At the BEEF-vdW level, tetragonal UAu₂Si₂ (P4/nmm) (remark: not the ground state) shows a density of states within about 0.2 eV of the Fermi energy of 1.245 states/eV per atom, a spin polarization near the Fermi level of 73.22 % and a max. atomic spin moment ms of 2.612 μ_B. In experiments on UAu2Si2 (I4/mmm), the ordered moment is 0.9 μB (for U, give or take 0.1, in an up-up-down pattern of equal moments, at 2 K, by neutron diffraction and magnetisation, on a single crystal).
According to HSE06, cubic Nb₆AlAu (Pm3̄) has a calculated band gap Eg of 0.00 eV.
At the MACE-MPA-0 (machine-learned potential) level, inverse Heusler Fe₂CoSi shows an enthalpy of formation of -0.33 eV atom⁻¹.
At the GGA-PBEsol level, triclinic ZnAl₃AsSe₄ (P1) shows a V/N of 23.6 Å³ per atom.
According to MACE-MPA-0 (machine-learned potential), Fe2Mo (P63/mmc) (+0.75% biaxial strain in the (11-20) plane) has a V/N of 12.3 Å³ per atom.
According to PET-OMAD-S (machine-learned potential), hexagonal ZrScZn₄ (P6₃mc) has a V/N of 16.1 Å³ per atom.
At the PET-OMat-S (machine-learned potential) level, Na3BrI2 (Imm2) shows a wavenumber of the lowest-lying optical phonon at the Brillouin zone centre (negative if imaginary) of 25.76 cm-1.
According to evGW0@r²SCAN, Ba2LaBiO6 (C2/m) has a calculated minimum vertical band gap of 4.156 eV. When it is measured, the optical gap is 1.77 eV (monoclinic double perovskite, powder, diffuse reflectance).